## Ca2NbN3 (C2/c)
r2SCAN meta-GGA results
incompressibility: 124 GPa

## TaCrAlC (P63mc), (10-10) surface, 5.1 Å film
DFT (PBEsol) results
electron work function: 4.53 eV

## Fe$_3$Ir$_8$, (100) surface slab, roughly 8 Å in thickness, a {510} face of the cubic parent, outermost iridium substituted with cobalt
r2SCAN meta-GGA results
electronic density of states near the Fermi level (within about 0.2 eV): 0.913 states/eV per atom
spin polarization near the Fermi level: 0.26 %
largest local spin magnetic moment μ$_{spin}$: 3.333 Bohr magnetons

## CaLaRu2Sn2 (P4mm), Bi substituting for Sn (site 2 of 2), 1 in 8
r2SCAN meta-GGA results
cell length a: 4.595 Å
cell parameter along the c axis: 6.997 Å
average distance from the impurity site to the 4 nearest atoms: 2.772 Å
ΔV$_{atom}$/V$_{atom}$: 0.309 %

## BaSrCl4 (R-3m)
rSCAN results
calculated largest gap near E$_F$: 5.803 eV
calculated HOMO-LUMO gap: 5.803 eV

## MgAl$_2$GeN$_4$ (#121)
DFT (PBEsol) results
remark: without LO-TO splitting
highest phonon wavenumber at q = 0 (without LO–TO splitting): 715 cm⁻¹

## Ti4Fe3Pd (P4/mmm)
PBEsol+DMFT results
maximum dynamically screened moment of a d shell in the paramagnetic state: 0.472 Bohr magnetons
largest instantaneous d-electron local moment: 1.794 Bohr magnetons

## stannite-type Cu$_2$HgGeS$_4$
DFT (PBEsol) results
atomic volume: 19.5 A^3/atom
experiment: volume 19.84 Å³/atom (diffraction)

## B2 ScAu
HSE06 hybrid DFT results
electronic density of states near the Fermi level (within about 0.2 eV): 0.480 states/eV per atom
average electron speed at the Fermi level: 8.045 10⁵ m/s

## Mg$_4$PtPdGe$_2$ (#187)
DFT (PBEsol) results
incompressibility: 90 GPa

## indium(III) arsenide, substitutional manganese impurity at the indium site, dopant: Mn, 25%
BEEF-vdW results
calculated HOMO-LUMO gap: 0.000 eV

## PdNi$_3$In$_6$ (11-20) surface (#156), 6.6 Å slab
r2SCAN meta-GGA results
γ$_{surf}$: 1.02 J m-2